With DFT-r2SCAN, we obtain for the La$_4$IrO$_7$(111) surface (No. 12) a specific surface energy of 0.88 J/m^2.
Calculations on Y$_3$Te$_2$Se$_2$ (No. 12) with r²SCAN+rVV10 yield an average volume per atom of 29.2 Å3/atom.
Calculations on orthorhombic lanthanum indate with r²SCANh, of the electrons alone, at long wavelengths yield an optical anisotropy Δn of 0.034 and an index of refraction (n) of 2.065.
With rev-vdW-DF2, we obtain for Mg$_2$Al$_2$Se$_3$S$_2$ (No. 164) a total magnetic moment per atom of 0.00 μB per atom.
Calculations on the Ta$_5$GaSn$_2$(210) surface (No. 140) with DFT-r2SCAN yield a specific surface energy of 2.10 J/m^2.
With r²SCAN+rVV10, we obtain for Ca$_2$ZnP$_2$ (No. 36) an average volume per atom of 21.7 Å3/atom.
Calculations on the CaAgZn(20$\bar{1}$) surface (No. 12) with DFT-r2SCAN yield a specific surface energy of 0.70 J/m^2.
With r²SCAN+rVV10, we obtain for AuPb$_2$Sn (No. 121) a B$_0$ of 62 GPa.
Calculations on the Nb$_2$CuSi$_2$(112) surface (No. 71) with r²SCAN+rVV10 yield a work function φ of 4.60 eV.
Calculations on Sr$_3$Sb$_2$Te$_2$S$_4$ (No. 166) with r²SCAN+rVV10 yield a ρ of 4.69 g/cc, an energy relative to competing phases of 35 meV/atom and an atomisation energy per atom of 4.03 eV atom⁻¹.
Calculations on Be$_2$Sn$_2$As$_3$P (No. 5) with r²SCANh yield a calculated minimum direct energy gap of 1.66 eV, a calculated E$_g$^SOC of 1.37 eV, a ρ of 4.94 g/cc and an energy relative to competing phases of 4 meV/atom.
With r²SCAN+rVV10, we obtain for CdInSbTe (No. 24) a total magnetic moment per atom of 0.00 μB per atom.
With DFT-HSE06, we obtain for RbScPo$_2$ (No. 166) a total magnetic moment per atom of 0.00 μB per atom.
With DFT-HSE06, we obtain for CdZnSe2 (P-4m2) a calculated minimum direct energy gap of 1.84 eV. When CdZnSe2 (alloy, F-43m) is measured, the band gap is 2.1 eV (experimental value quoted from Adachi's 2009 compilation).
With r²SCAN+rVV10, we obtain for BaY$_2$Se$_4$ (No. 62) a shear modulus of 30 GPa and a modulus of elasticity in tension of 77 GPa.
Calculations on magnesium tantalate (No. 7) with r²SCAN+U yield a ρ of 7.44 g/cc and an energy relative to competing phases of 57 meV/atom.